First-principles data

- InAlSb2 in No. 156, (11-20)-oriented surface, 8.9 Å film: DFT-r2SCAN electron affinity (EA) 3.8 eV
- alpha-GeSe in Pnma, sheet, 1 layer: HSE06@PBE electron affinity (EA) 3.1 eV [measured: GeSe (Pnma): electron affinity 4.27 eV (ionisation energy less the band gap)]